Simulation summary

Crystal  Space group  Case  experimental value  Theory  Remark  net magnetization [μB/atom]
CoGa2S4  I-4  spins parallel  -  LDA+U  -  0.43
C8H24Cl2CuN4O8  P-1  -  -  DFT (PBEsol)  -  0.02
HfNi  Pm-3m  on the lattice of NiTi  -  DFT (r2SCAN)  -  0.00
ilmenite TiNiO3  -  at 4 GPa  TiNiO3 (R-3) at ambient pressure: saturation moment per atom 0.446 μB (in a saturating field, 1.5 K, pulsed-field magnetisation)  DFT (PBEsol)  -  0.40
orthorhombic perovskite VCaO3  -  at 8 GPa  -  SOGGA  -  0.05
HfZrIr2Co2In2  P-4m2  -0.8% biaxial strain in the (001) plane  -  hybrid DFT (HSE06)  -  0.25
AlCo3WZr2Ge2  Pm  -  -  DFT (PBEsol)  -  0.02
NiCo2O3  P-3m1  -  -  DFT (r2SCAN)  not the ground state; doubtful  0.67
RuNdCa2O6  Fm-3m  -  -  DFT (PBEsol)  doubtful  0.03
Ni5Sc  P6/mmm  +4.5% shear strain between [1-100] and [11-20]  -  DFT (LDA)  -  0.24
MnCsBr3  P6_3/mmc  -1% biaxial strain in the (0001) plane  -  DFT (r2SCAN)  not the ground state  1.00
Ir7Co  Fm-3m  -  -  LDA (VWN)  -  0.00
PrTeCl  P4/nmm  -  -  DFT (PBEsol)  -  0.67
YTiTa2O8  I-4  -  -  DFT (PBEsol)  -  0.08
NiCu2O2  C2/c  spins 90° spiral  -  DFT (PBEsol)  -  0.00
Ni7Fe6Pt  P4/mmm  at 1.5 GPa  -  OFR2  -  1.51